Computed values

Q: What does r²SCAN+U give for VSb2F8 [C2/c, #15]?
A: The saturation magnetic polarisation Js is 0.18 T.

Task: estimate the r²SCAN+rVV10 result for ordered Cs0.5Na2.5Sb [Immm, #71].
Answer: electric field gradient Vzz at Cs 11.2 ×10²¹ V/m², asymmetry parameter η of the Cs EFG tensor 0.16, magnitude of the Cs quadrupole coupling constant 0.925 MHz, highest-frequency Cs NQR line 0.198 MHz, electric field gradient Vzz at Sb 6.26 ×10²¹ V/m² and asymmetry parameter η of the Sb EFG tensor 0.68

Q: What does DFT-r2SCAN give for Cu3Hf3S8 [R-3m, #166]?
A: The mean net atomic charge of Cu from Bader analysis is 0.67 e, the mean net atomic charge of Hf from Bader analysis is 2.23 e and the mean net atomic charge of S from Bader analysis is -1.09 e.

Q: What does r²SCAN+U+rVV10 give for CsCo2SbBr8 [R-3, #148]?
A: The heat of formation is -0.87 eV/atom.

Task: estimate the r²SCAN+rVV10 result for CeAgSb2 [P4/nmm, #129].
Answer: heat of formation -0.79 eV/atom

Q: What does r²SCAN+rVV10 give for Ba3SiS5 [I4/mcm, #140]?
A: The E(VB) − E(VB−1) is 0.21 eV.

Task: estimate the DFT-r2SCAN result for Au3In2Sn2 [C2/m, #12].
Answer: Fermi-level DOS projected onto Au 5d orbitals (per eV per Au atom) 0.074, Fermi-level DOS projected onto In 5s orbitals (per eV per In atom) 0.10, Fermi-level DOS projected onto In 5p orbitals (per eV per In atom) 0.38, Fermi-level DOS projected onto Sn 5s orbitals (per eV per Sn atom) 0.082 and Fermi-level DOS projected onto Sn 5p orbitals (per eV per Sn atom) 0.45

Q: What does DFT-r2SCAN give for TiMn2AlC2 [P63/mmc]?
A: The Re εr at 633 nm wavelength is 9.0 and the imaginary part of the dielectric constant at a wavelength of 633 nm is 23.

Q: What does DFT-r2SCAN give for Pd2CuZn3Ga3 [P-62m]?
A: The DOS at the Fermi level is 0.23 per eV per atom.

Task: estimate the DFT-r2SCAN result for BaRhZnIn2 [P4/mmm, #123] (remark: metallic, and in good metals electrons carry most of the heat).
Answer: bulk-to-shear modulus ratio 2.05, longitudinal wave speed cL 3.94 km/s, shear-wave speed cs 2.14 km/s, average acoustic velocity 2.39 km/s, Debye temperature TD 239 K and lower limit of lattice thermal conductivity 0.52 W/(m·K)

Task: estimate the r²SCAN+rVV10 result for K3Sn2Br7 [I4/mmm].
Answer: mean net atomic charge of K from Bader analysis 0.90 e, mean net atomic charge of Sn from Bader analysis 1.17 e and mean net atomic charge of Br from Bader analysis -0.72 e

Task: estimate the r²SCAN+U result for Ca2Mn2Si4O11(OH)4·2H2O [C2].
Answer: magnetization M 0.24 μB/atom

Q: What does DFT-r2SCAN give for Ta3Nb2Ir [Cmmm, #65]?
A: The theoretical electronic band gap Eg with SOC included is 0.00 eV.

Task: estimate the r²SCAN+rVV10 shifted to the HSE06 gap result for C6H4Cl8N2P4 [P21/c, #14].
Answer: n at 589 nm along the indicatrix axis 11° from the crystallographic c axis 1.86, refractive index nb at 589 nm 1.88 and index of refraction at 13° to the a-axis for a wavelength of 589 nm 1.97

Q: What does DFT-HSE06 give for Tl2CeScTe4 [P2/m, #10]?
A: The theoretical bandgap is 0.76 eV.

Q: What does r²SCAN shifted to the HSE06 gap give for CaSbO2I [P21/m, #11]?
A: The index of refraction at 41° to the a-axis for a wavelength of 589 nm is 2.12, the refractive index nb at 589 nm is 2.19 and the n at 589 nm along the indicatrix axis 27° from the crystallographic c axis is 2.23.

Task: estimate the r²SCAN+rVV10 result for C18H20O8P2Pb [C2, #5].
Answer: C11 39.5 GPa, C12 5.4 GPa, C13 10.7 GPa, C22 86.1 GPa, C23 11.4 GPa and C33 26.5 GPa

Q: What does DFT-r2SCAN give for ZrTa3Co2 [Fmm2, #42]?
A: The electric field gradient Vzz at Zr is 9.57 ×10²¹ V/m², the asymmetry parameter η of the Zr EFG tensor is 0.47, the magnitude of the Zr quadrupole coupling constant is 40.7 MHz, the highest-frequency Zr NQR line is 11.8 MHz, the electric field gradient Vzz at Co is 1.57 ×10²¹ V/m² and the asymmetry parameter η of the Co EFG tensor is 0.35.

Task: estimate the DFT-r2SCAN result for MgIrAsO6 [P-31c].
Answer: theoretical electronic band gap Eg with SOC included 0.00 eV

In experiments on Fe2CuGe2 (Pmma), the volume is 13.39 Å³/atom (diffraction).
Task: estimate the DFT-r2SCAN result for Fe2CuGe2 [Pmma, #51].
Answer: volume 13.5 Å³ per atom

Task: estimate the DFT-r2SCAN result for Na2Rh2US6 [C2/m, #12].
Answer: spacing between the uppermost valence band and the next one of like spin 0.00 eV

Task: estimate the DFT-r2SCAN result for Cs3(SeO4)F [I4/mcm].
Answer: electric field gradient Vzz at Se -0.43 ×10²¹ V/m², asymmetry parameter η of the Se EFG tensor 0.00, electric field gradient Vzz at O 16.7 ×10²¹ V/m², asymmetry parameter η of the O EFG tensor 0.03, magnitude of the O quadrupole coupling constant 10.4 MHz and highest-frequency O NQR line 3.11 MHz

Q: What does r²SCAN+rVV10 give for La2PbSe [I41/amd, #141]?
A: The mean net atomic charge of La from Bader analysis is 1.55 e, the mean net atomic charge of Pb from Bader analysis is -1.69 e and the mean net atomic charge of Se from Bader analysis is -1.42 e.

Experiment gives ZnO (P63mc) a hole mass of 0.59 m_e (wurtzite, in the basal plane, A valence band) and a hole mass of 0.59 m_e (wurtzite, along c, 300 K).
Task: estimate the DFT-r2SCAN result for zincite (zinc oxide).
Answer: mh* (ab plane) 1.6 m₀ and c-axis hole effective mass 2.7 m₀

Task: estimate the DFT-r2SCAN result for Ca7Pt2Ag2 [Imm2].
Answer: Pt 5d orbital occupancy per atom 9.5, DOS-weighted average of E − EF over occupied Pt 5d states -3.02 eV, Ag 4d orbital occupancy per atom 9.9 and DOS-weighted average of E − EF over occupied Ag 4d states -5.17 eV

Q: What does DFT-r2SCAN give for Ti2Ru3As2 [R3m]?
A: The electron effective mass m* is 0.79 m₀.

Task: estimate the DFT-r2SCAN result for AgIrCl2F4 [C2/m].
Answer: nearest-neighbour bond length d(Ir–F) 1.91 Å, nearest-neighbour bond length d(Ir–Cl) 2.29 Å and nearest-neighbour bond length d(Ag–F) 2.50 Å

Task: estimate the DFT-r2SCAN result for YMg4Pt5 [P4/mmm, #123].
Answer: C11 133 GPa, C12 129 GPa, C13 103 GPa, C33 218 GPa, C44 57.2 GPa and C66 76.2 GPa

Q: What does DFT-r2SCAN give for Sc6ZnP2S3 [C2/m, #12]?
A: The DOS at the Fermi level is 0.35 per eV per atom.

Q: What does DFT-r2SCAN give for LaPtCuGa5 [Imm2, #44]?
A: The DOS at the Fermi level is 0.36 per eV per atom.

Task: estimate the DFT-r2SCAN result for CaCuSb2 [P4/nmm, #129].
Answer: interband part of Im ε(ω) at a photon energy of 0.5 eV 58, interband part of Im ε(ω) at a photon energy of 0.75 eV 41, interband part of Im ε(ω) at a photon energy of 1 eV 19, interband part of Im ε(ω) at a photon energy of 1.25 eV 9.4, interband part of Im ε(ω) at a photon energy of 1.5 eV 5.4 and interband part of Im ε(ω) at a photon energy of 2 eV 5.3

Task: estimate the r²SCAN+U result for NiSn3F9 [Cc, #9].
Answer: me* (DOS) 3.2 m₀, electron effective density of states (Nc) at 300 K 1.4e+20 cm⁻³, gap to the next-higher conduction band in the same spin channel 2.59 eV, mh 3.3 m₀, mh* (DOS) 4.6 m₀ and Nv at 300 K 2.5e+20 cm⁻³